DFT results

* Pd(311) (Fm-3m), 3.5-Å-thick slab: MEAM (force field) surface energy γ 1.6 J/m² [expt.: Pd (fcc, Fm-3m): mean surface energy 2.1 J/m²]
* LaSe2 (P21/c), S substituting for Se (next to 1 Se), 1 in 16: DFT-HSE06 (remark: doubtful: it includes the strain energy of another functional's geometry) ΔE_sub 0.0 eV
* KTlCu2Cl4 (I222): DFT-r2SCAN calculated minimum direct energy gap 3.102 eV
* TaV2Co5(100) (I4/mmm), 5.4-Å-thick slab: DFT-r2SCAN (remark: doubtful: it includes the strain energy of another functional's geometry) surface energy γ 2.8 J/m²
* In3PSb2 (P3m1), neutral P-on-In antisite (site 4 of 6), 36-atom cell, from the pure elements: DFT-r2SCAN formation energy E_f 2.6 eV
* δ′-NbN (P63/mmc), Pb substituting for Nb, 1 in 18: optB88-vdW (remark: doubtful: it includes the strain energy of another functional's geometry) ΔE_sub 6.3 eV
* Ta3AlC2 (P6_3/mmc), Hf atom occupying a Ta lattice site (Hf_Ta) (3-fold site), on 1 of 24 sublattice sites: BEEF-vdW DOS near EF (about ±0.4 eV) 0.240 states/eV per atom
* Ag5Ga4(110) (I4/mmm), 14.0-Å-thick slab: DFT-PBEsol (remark: doubtful) DOS near EF (about ±0.2 eV) 0.301 states/eV per atom
* VW2Cr3(110) (P4/mmm), 8.4-Å-thick slab: DFT-PBEsol DOS near EF (about ±0.2 eV) 0.906 states/eV per atom
* AgAlS2 (Pna21), (010) surface, 11.8 Å film: DFT (LDA) calculated minimum direct energy gap 2.008 eV [expt.: bulk AgAlS2 (I-42d): band gap 3.13 eV (single crystal, room-temperature gap)]
* Sb2Se2Te (R3m): r2SCAN+rVV10 a-axis lattice constant 4.116 angstrom, c 29.59 angstrom [expt.: a = 4.112, c = 29.495 Å (diffraction)]
* Sr2Hg4In2BiSb (Cm): DFT-r2SCAN E_form -0.4 eV/atom
* Mn2FeGeN (I4/mcm), Sn substituting for Ge, 1 in 8: DFT-PBEsol (remark: doubtful) ΔE_sub 0.9 eV
* SrCaRuH6 (F-43m): DFT (LDA) calculated E_gap 2.3 eV
* ZrNbMn4 (P-3m1): DFT-r2SCAN (remark: doubtful: the cells may be in different spin or electronic states, so their differences needn't come from the stated change) bulk elastic modulus 89 GPa
* AgNCO (P2_1/m), Cl atom occupying an O lattice site (Cl_O), on 1 of 8 sublattice sites: DFT (LDA) (remark: doubtful: it includes the strain energy of another functional's geometry) ΔE_sub 0.6 eV